{"formula": "SnSi₃O₈", "sg": "C2", "xc": "DFT (LDA)", "electron effective mass m* [m₀]": 0.74}
{"formula": "ReCu", "sg": "P4/mmm", "case": "on the lattice of TaCu", "xc": "revPBE", "mean density of states in a window of roughly ±0.2 eV centred on EF [states/eV per atom]": 0.810, "⟨vF⟩ [10⁵ m/s]": 4.449}
{"formula": "SnCaHf2O6", "sg": "Amm2", "xc": "DFT (LDA)", "formation energy per atom [eV/atom]": -3.29}
{"formula": "bismuth antimonate", "sg": "Cmmm", "xc": "DFT-PBEsol", "remark": "without LO-TO splitting", "maximum zone-center phonon frequency (no LO-TO splitting) [1/cm]": 688, "measured": "BiSbO4 (C2/c): highest zone-centre phonon = 783 cm⁻¹ (powder, Raman)"}
{"formula": "Ge3Sn3N8", "sg": "R-3m", "xc": "DFT-PBEsol", "lowest optical phonon frequency at Γ (imaginary shown as negative) [1/cm]": 92.09}
{"formula": "Ga₄Al₂P₅As", "sg": "Cm", "xc": "HSE06@PBE", "calculated minimum vertical band gap [eV]": 2.179}
{"formula": "ZrPtSSe₃", "case": "2D sheet", "xc": "DFT-r2SCAN", "direction-averaged hole mass mh (harmonic mean) [m₀]": 0.352}
{"formula": "Mg₃ZnSe₄", "sg": "Cm", "xc": "DFT-PBE", "formation energy per atom [eV/atom]": -1.11}